Computed values

Within PET-MAD-S 1.6 (machine-learned potential), ScGaAl (Pmma) is found to have a lowest zone-center optical phonon frequency (negative if imaginary) of 53.38 cm⁻¹.

rhombohedral Tl4PI (R-3m) (on the lattice of Cs4PI) was studied in LAK (remark: doubtful: the gap is so narrow that the bands may be crossed or inverted), where its calculated band gap Eg equals 0.09 eV.

tetragonal SrO (P4_2/mnm) (on the lattice of BaO) was studied in DD-RSH-CAM+SOC, where its calculated band gap Eg equals 5.12 eV. Experimentally, unstrained SrO (NaCl type, Fm-3m) has a band gap of 6.0 eV (approximate).

tetragonal GePtO4 (I4_1md) was studied in HSEsol, where its calculated smallest valence-to-conduction band gap at the same k-point equals 2.962 eV.

trigonal Al3P2As (P3m1) was studied in GW (G0W0 from PBE), where its calculated band gap Eg equals 1.94 eV.

Within DSH, tetragonal AlGa2PSb2 (I-4m2) is found to have a calculated smallest valence-to-conduction band gap at the same k-point of 1.270 eV.

triclinic BaCu2TiS3Se (P1) was studied in GGA-PBEsol (remark: doubtful), where its ⟨ε∞⟩ equals 8.625 and its direction-averaged n(0) equals 2.937.

tetragonal YMoGe (P4/nmm) was studied in r2SCAN meta-GGA, where its length of lattice vector a equals 3.922 Å, its unit-cell edge length c equals 7.760 Å, its D_calc equals 7.165 g/cm³ and its mean nearest-neighbor separation equals 2.762 Å.

Within GGA-PBEsol, ErAu5 (F-43m) is found to have a magnetic moment per atom of 0.41 Bohr magnetons per atom.

Ti2CN4 (P-3m1) was studied in GGA-PBEsol, where its average volume per atom equals 10.3 Å³/atom.

orthorhombic AuF2 (Cmce) (+2% uniaxial strain along [001]) was studied in rVV10, where its average volume per atom equals 15.8 Å³/atom.

Within PET-OMAD-S (machine-learned potential), cubic Ba2SrSeO6 (Fm-3m) is found to have an average volume per atom of 14.5 Å³/atom.

orthorhombic CaB2O4 (Cccm) was studied in r2SCAN meta-GGA (remark: doubtful), where its orientationally averaged effective hole mass (harmonic average) equals 1.376 m_0.

monoclinic InTaSe4 (P2/c) (+1% uniaxial strain along [100]) was studied in r2SCAN meta-GGA, where its length of lattice vector a equals 6.030 Å, its lattice parameter b equals 7.655 Å, its unit-cell edge length c equals 6.527 Å, its D_calc equals 6.753 g/cm³, its mean nearest-neighbor separation equals 2.563 Å and its shortest center-to-vertex distance in the In coordination polyhedron equals 2.668 Å.

trigonal CdHg5S4Te2 (P3m1) (+3% uniaxial strain along [11-20]) was studied in Stillinger-Weber (force field), where its average volume per atom equals 27.8 Å³/atom.

Ag2GeTe2O (Cmc21) was studied in r2SCAN+rVV10 (remark: doubtful: the gap is so narrow that the bands may be inverted), where its orientationally averaged effective hole mass (harmonic average) equals 0.555 m_0.

cubic MgRhSb (F-43m) was studied in HISS, where its mean density of states in a window of roughly ±0.2 eV centred on EF equals 0.436 states/eV per atom and its mean carrier speed at the Fermi energy equals 9.643 10⁵ m/s.

SnWMoS6 (Cm) (-1% uniaxial strain along [010]) was studied in SCAN+rVV10, where its calculated band gap Eg equals 0.46 eV.

LuY4 (I4/m) was studied in PET-OMAD-S (machine-learned potential) (remark: without LO-TO splitting), where its highest optical phonon frequency at Γ equals 129 cm⁻¹.

Within PET-MAD-S 1.6 (machine-learned potential), C40 TiSi2 is found to have an average volume per atom of 13.9 Å³/atom. Experiment gives TiSi2 (Fddd) a volume of 14.14 Å³/atom (diffraction).

trigonal InGa3P2Sb2 (P3m1) was studied in HISS (remark: doubtful), where its calculated band gap Eg equals 0.32 eV.

monoclinic NbP2 (C2/m) (+1.2% uniaxial strain along [010]) was studied in GGA-PBEsol (remark: without LO-TO splitting), where its highest optical phonon frequency at Γ equals 439 cm⁻¹.

Within r2SCAN meta-GGA, rhombohedral SeO3 (R-3c) is found to have a mean phonon thermal conductivity κph at a temperature of 300 K of 39.06 W/(m K), a phonon thermal conductivity κph in the plane normal to c at 300 K of 32.35 W/(m K), a κL,c(300 K) of 52.47 W/(m K) and an orientation-averaged phonon thermal conductivity at 300 K for isotopically pure material of 40.11 W/(m K).

tetragonal FeCu2Ga4 (I4/mmm) (on the lattice of FeCu2Al4) was studied in r2SCAN+rVV10, where its spin polarization near EF equals -27.15 % and its highest spin magnetic moment among all atomic sites equals 1.770 Bohr magnetons.

tetragonal Rh2LiSi2 (P4/mbm) was studied in r2SCAN meta-GGA, where its heat of formation equals -0.78 eV/atom.

Within HSE06 hybrid DFT, monoclinic BaTiAs2O8 (C2/m) is found to have a length of lattice vector a of 8.474 Å, a lattice parameter b of 5.430 Å, a unit-cell edge length c of 7.847 Å, a D_calc of 4.268 g/cm³, a mean nearest-neighbor separation of 1.783 Å and a conventional unit cell angle β of 93.58 deg.

rhombohedral CuVN2 (R-3m) was studied in PET-OMAD-S (machine-learned potential), where its lowest zone-center optical phonon frequency (negative if imaginary) equals -317.9 cm⁻¹.

Within HSE06 hybrid DFT, tetragonal Nb3Zn2 (I4/mmm) (on the lattice of Nb3Au2) is found to have a mean density of states in a window of roughly ±0.2 eV centred on EF of 0.551 states/eV per atom.

Within PET-OMAD-S (machine-learned potential), cubic In4AsP3 (Pm-3m) is found to have a bulk modulus K of 77 GPa.

orthorhombic N3Cl (Cmc2_1) (at 2 GPa) was studied in HSE06+D3, where its lowest zone-center optical phonon frequency (negative if imaginary) equals 75.15 cm⁻¹.

rhombohedral Ga3AlBP5 (R3m) was studied in GGA-PBEsol, where its heat of formation equals -0.29 eV/atom.

tetragonal HfPtPdCu (I-4m2) was studied in AM05, where its mean density of states in a window of roughly ±0.2 eV centred on EF equals 0.358 states/eV per atom and its mean carrier speed at the Fermi energy equals 5.588 10⁵ m/s.